First-principles data

With DFT-PBEsol, we obtain for cubic Laves phase LaAl2 (space group Fd-3m) an electron-phonon resistivity at 300 K of 51 μΩ-cm.

Calculations on alpha-diplatinum silicide (at 1.5 GPa) with DFT (r2SCAN) yield an electron-phonon resistivity at 300 K of 4 μΩ-cm. When Pt2Si (I4/mmm) is measured, the resistivity is 35.2 μΩ cm (film, 295 K, four-point probe).

With DFT-PBEsol, we obtain for hexagonal rhenium diboride an electron-phonon resistivity at 300 K of 6 μΩ-cm.

With DFT (r2SCAN), we obtain for anti-NiAs-type niobium(III) nitride (+2% biaxial strain in the (0001) plane, other dimensions held) an electron-phonon resistivity at 300 K of 20 μΩ-cm. Measurements on unstrained NbN (fcc, Fm-3m) find a resistivity of 78 μΩ cm.

With DFT (r2SCAN), we obtain for indium(II) telluride (space group Fm-3m, no. 225) an electron-phonon resistivity at 300 K of 25 μΩ-cm.

With DFT (r2SCAN), we obtain for fluorite-type PtGa2 (space group Fm-3m) an electron-phonon resistivity at 300 K of 11 μΩ-cm. Measurements on it find a resistivity of 19.05 μΩ cm (single crystal, 293 K, four-probe).

With DFT (r2SCAN), we obtain for rock-salt ScAs (space group Fm-3m) (+2% biaxial strain in the (001) plane, other dimensions held) an electron-phonon resistivity at 300 K of 22 μΩ-cm. When unstrained ScAs (Fm-3m) is measured, the resistivity is 219 μΩ cm (powder, 300 K, four-lead).

Calculations on BaAu<sub>2</sub> (space group P6/mmm, no. 191) with DFT (r2SCAN) yield an electron-phonon resistivity at 300 K of 19 μΩ-cm.

Calculations on rock-salt ScS (space group Fm-3m) with DFT (r2SCAN) yield an electron-phonon resistivity at 300 K of 34 μΩ-cm. Experimentally, ScS (Fm-3m) has a resistivity of 20 μΩ cm (300 K).

With DFT (r2SCAN), we obtain for WVN2 (space group P-6m2) an electron-phonon resistivity at 300 K of 17 μΩ-cm.

Calculations on white tin (elemental tin) (+4.5% biaxial strain in the (001) plane, other dimensions held) with DFT-PBEsol yield an electron-phonon resistivity at 300 K of 15 μΩ-cm. Experiment gives unstrained Sn (I41/amd) a resistivity of 11.5 μΩ cm (293 K, bulk).

Calculations on ZrTiC (space group R3m) with DFT (r2SCAN) yield an electron-phonon resistivity at 300 K of 29 μΩ-cm.